Simulation summary

## Ba3Al2In4 [C2/m]
r2SCAN meta-GGA results
Debye temperature from elastic constants: 210.5 K

## In2AlBSb4 [Amm2]
PET-MAD-S 1.6 (machine-learned potential) results
Debye temperature from elastic constants: 240.5 K

## Ga4Al2AsSb5 [C2]
MACE-MPA-0 (machine-learned potential) results
Debye temperature from elastic constants: 251.3 K

## Hf2AuAl [I4/mmm]
r2SCAN meta-GGA results
Debye temperature from elastic constants: 231.4 K

## K2In [P6/mmm]
HSE06 hybrid DFT results
Debye temperature from elastic constants: 116.1 K

## ZrSe [P63/mmc]
r2SCAN meta-GGA results
Debye temperature from elastic constants: 391.1 K

## BaAl [P-1]
DFT (PBEsol) results
Debye temperature from elastic constants: 187.0 K

## B2 TiCo [Pm-3m]
DFT (PBEsol) results
Debye temperature from elastic constants: 394.4 K
measured: Debye temperature 400 K (from elastic constants, quoted from Siethoff)

## SrPb2Te3 [P-3m1], on the lattice of SrSn2Te3
HSE12 results
Debye temperature from elastic constants: 194.8 K

## BaZn2 [Imma]
r2SCAN meta-GGA results
Debye temperature from elastic constants: 142.3 K

## Hf2NbNi4Ge4 [Immm]
DFT (PBEsol) results
Debye temperature from elastic constants: 401.2 K

## Cd2Be3Te5 [I-4m2]
DFT (PBEsol) results
Debye temperature from elastic constants: 235.6 K

## MoPt3 [R-3m]
DFT (PBEsol) results
Debye temperature from elastic constants: 299.3 K

## CdTeSe2 [C2/m]
r2SCAN+D3(BJ) results
Debye temperature from elastic constants: 211.8 K

## Au2NiSn [P4/mmm]
DFT (PBEsol) results
Debye temperature from elastic constants: 172.2 K

## TaS [P63/mmc]
vdW-DF2 results
Debye temperature from elastic constants: 336.1 K